DFT results

Mg<sub>3</sub>SnSi<sub>2</sub>O<sub>8</sub> in C2/m, no. 12, +2% biaxial (100) strain at constant perpendicular cell length
functional: GW (G0W0 from HSE06)
calculated band gap: 4.32 eV

Rb<sub>2</sub>NaBi in P6<sub>3</sub>/mmc, no. 194, keeping the K<sub>2</sub>NaBi lattice
functional: B3LYP
calculated smallest direct gap: 0.967 eV

Co<sub>5</sub>In<sub>2</sub>Ni in R3m, no. 160
functional: DFT-HSE06
calculated band gap: 0.00 eV

InScN2 in P3m1
functional: DFT-HSE06
energy relative to the P-3m1 order with 50% unlike pairs: 11.95 meV/atom

Cs3K3As2 in R-3m
functional: SG4
volume: 50.9 Å³/atom

Ni3N in P6322, +3% biaxial strain in the (10-10) plane, other dimensions held
functional: HISS
calculated band gap: 0.00 eV

NiAuSn<sub>8</sub> in C222, no. 21, biaxially strained by -2% in the (001) plane
functional: PET-OMat-S (machine-learned potential)
volume: 24.4 Å³/atom

Ti<sub>2</sub>Ag in I4/mmm, no. 139, uniaxial strain ε = -0.75% along [001]
functional: DFT-r2SCAN
volume: 17.1 Å³/atom

TiO2(B) in C2/m, +0.5% uniaxial strain along [100]
functional: DFT-PBEsol
remark: doubtful
hole mass (harmonic mean over directions): 3.857 m_e
observed: unstrained TiO2 (anatase, I41/amd): hole mass 0.8 m_e (298 K)

RbKBa<sub>2</sub>Sb<sub>2</sub> in P-6m2, no. 187
functional: DFT-r2SCAN
volume: 39.9 Å³/atom

Ni<sub>2</sub>Co<sub>7</sub> in Immm, no. 71
functional: N12
net magnetic moment: 1.34 μB/atom

Pt2In in P63/mmc
functional: DFT-r2SCAN
volume: 16.9 Å³/atom

ZrSnSe<sub>2</sub>Te<sub>2</sub> in P2/m, no. 10
functional: MGGAC
density of states within about 0.2 eV of the Fermi level: 0.301 states/eV per atom

MgZrNi<sub>2</sub> in Fm-3m, no. 225
functional: DFT-HSE06
calculated band gap: 0.00 eV

Ni<sub>2</sub>CoAl<sub>3</sub> in P3m1, no. 156
functional: r2SCAN+rVV10
calculated band gap: 0.00 eV

C4H8N2O2Se in P-1, -1% biaxial strain in the (010) plane
functional: DD-r2SCANH
calculated smallest direct gap: 5.029 eV

Ti<sub>3</sub>NbFe in C2/m, no. 12, under 4 GPa
functional: DFT-r2SCAN
longest distance from Fe to its first shell of neighbours: 2.590 Å
change in volume: -2.531 %

B<sub>7</sub>N<sub>3</sub>P<sub>3</sub>As in Imm2, no. 44, uniaxial strain ε = +0.8% along [001]
functional: DFT-r2SCAN
energy relative to the unstrained cell: 0.720 meV/atom
uniaxial stress, positive in tension: 3.326 GPa

ZrTi3N4 in Pm-3m
functional: DFT-r2SCAN
density: 5.870 g/cm³
mean distance to the nearest neighbour: 2.175 Å
lattice constant a: 4.349 Å
mean distance from the Ti site to its 6 nearest neighbours: 2.175 Å

GaBiO in R-3m, no. 166
functional: r2SCAN+rVV10
formation energy: -0.85 eV/atom

CrB-type ZrSi, uniaxial strain ε = -3% along [001]
functional: r2SCAN+D3(BJ)
volume: 17.1 Å³/atom
observed: unstrained ZrSi (Cmcm): volume 17.49 Å³/atom (diffraction)

Nb<sub>3</sub>MoRu<sub>2</sub> in P4/mmm, no. 123, biaxially strained by -1% in the (001) plane
functional: DFT-r2SCAN
calculated band gap: 0.00 eV

HfMo<sub>6</sub>P<sub>4</sub> in P-6m2, no. 187, under 6 GPa
functional: DFT-r2SCAN
change in volume: -2.351 %

Ti<sub>3</sub>IrPd<sub>2</sub>Ge<sub>2</sub>Si in Amm2, no. 38
functional: DFT-r2SCAN
formation energy: -0.80 eV/atom

Ba<sub>2</sub>Pt<sub>4</sub>GeSb<sub>3</sub> in P-4m2, no. 115
functional: vdW-DF-cx
remark: doubtful: it includes the strain energy of another functional's geometry
formation energy: -0.80 eV/atom

W2CoNiAl4 in P4/mmm
functional: DFT-PBEsol
formation energy: -0.27 eV/atom

CaAg<sub>2</sub>TiSSe<sub>3</sub> in P1, no. 1
functional: DFT-PBEsol
hole mass (harmonic mean over directions): 0.418 m_e

Al<sub>4</sub>CO<sub>4</sub> in Cmc2<sub>1</sub>, no. 36
functional: v2-sregTM
calculated smallest direct gap: 4.010 eV

SrMg4O5 in C2/m
functional: DFT-PBEsol
hole mass (harmonic mean over directions): 0.903 m_e

MoRu<sub>2</sub>Al<sub>6</sub> in Fmmm, no. 69, biaxially strained by +0.5% in the (001) plane
functional: DFT-r2SCAN
calculated band gap: 0.00 eV

Ba3Pb2Si2 in Immm
functional: DFT-PBEsol
volume: 33.4 Å³/atom

Al<sub>2</sub>SeSCl<sub>2</sub> in Pm, no. 6, uniaxial strain ε = +1.2% along [010]
functional: HSE06+D3
volume: 25.5 Å³/atom